When BaMn2P2 (space group I4/mmm, No. 139) is calculated with Boltzmann equation in r2SCAN (remark: without scattering by spins), the κph anisotropy ratio (max/min, 300 K, r2SCAN-BTE) is 1.96, the smallest eigenvalue of the κL tensor at 300 K (r2SCAN-BTE) is 3.47 W/mK and the r2SCAN direction-averaged lattice thermal conductivity κL at 300 K is 5.7 W/mK. When RaY2O2 (space group I4/mmm, No. 139) is calculated with r2SCAN+rVV10, the ρ_calc is 4.94 g/cm³, the energy relative to the most stable decomposition products is 115 meV atom⁻¹, the energy of cohesion is 5.71 eV/atom and the DOS(EF) is 0.46 per eV per atom. When alarsite (aluminum orthoarsenate) is calculated with Boltzmann equation in r2SCAN+rVV10, the off-diagonal fraction κOD/κL at 300 K (BTE, r2SCAN) is 7.66 %, the κph anisotropy ratio (max/min, 300 K, r2SCAN-BTE) is 1.99, the smallest eigenvalue of the κL tensor at 300 K (r2SCAN-BTE) is 4.05 W/mK, the mean phonon Γ/ω at 300 K (r2SCAN BTE) is 1.63 % and the r²SCAN+rVV10 κl,avg at T = 300 K is 5.4 W/mK. We ran r2SCAN meta-GGA on TaAs (space group I41md) and found that its daylight transmittance at a film thickness of 200 nm is 0.00 %, its quasi-static Q_LSPR (−ε1/ε2) at 555 nm is 0.00, its reflectivity at 555 nm is 47 % and its polarised reflectance contrast ΔR at 555 nm is 3 points. When CaPdPb (space group P-62m, No. 189) is calculated with r2SCAN, from the optical spectrum, the conduction-electron plasma energy is 3.69 eV. We ran HSE06 hybrid DFT on Ag2CdSnSe3S (space group Cm, No. 8) and found that its calculated direct gap Eg^dir is 0.81 eV. When Ru3GaGe2 (space group P-3m1, No. 164) is calculated with r2SCAN meta-GGA, the magnetic moment per atom is 0.00 μB/atom. When chalcopyrite magnesium silicon arsenide is calculated with HSEsol, the calculated direct gap Eg^dir is 1.68 eV, the calculated energy gap including spin-orbit interaction is 1.64 eV, the ρ_calc is 3.66 g/cm³ and the energy relative to the most stable decomposition products is -18 meV atom⁻¹. When MgSiAs2 (I-42d) is measured, the optical gap is 1.83 eV (at an unstated temperature) and the band gap is 1.83 eV. We ran vdW-DF-cx on As3Se2S (space group P-3m1, No. 164) and found that its V/N is 21.6 Å^3/atom. We ran r2SCAN+rVV10 with the gap of HSE06, with independent particles on aluminium monosulfide (space group R3m, No. 160) and found that its k_film(633 nm) is 0.00 and its Re(ñ) of the film at 633 nm is 2.48. When LiMn2P3O10 (space group P21/m, No. 11) is calculated with r2SCAN+U, the ρ_calc is 3.35 g/cm³ and the energy relative to the most stable decomposition products is -4 meV atom⁻¹. We ran r2SCAN meta-GGA on the Zr3Al2O (310) surface (space group P4132, No. 213) and found that its surface energy is 1.85 J m-2. When Cd3ZnTe4 (space group I-42m) is calculated with r2SCAN with independent particles and HSE06's gap, where absorption reaches 1 per μm, the optical absorption edge taken at α = 1 μm⁻¹ is 1.87 eV. We ran r2SCAN+rVV10 on antifluorite dipotassium monosulfide and found that its bulk modulus B is 21 GPa. We ran G0W0@r2SCAN on Cs2Sb3Te6 (space group C2/m, No. 12) (start: r²SCAN) and found that its G0W0 quasiparticle weight at the Fermi level (r2SCAN starting point) is 0.663, its G0W0 band narrowing at the Fermi level (r2SCAN starting point) is -4 % and its occupied quasiparticle bandwidth from one-shot GW on r2SCAN is 5.07 eV. When the ZrFeSi (101) surface (space group Pnma, No. 62) is calculated with r2SCAN meta-GGA, the E_vac − EF is 3.52 eV.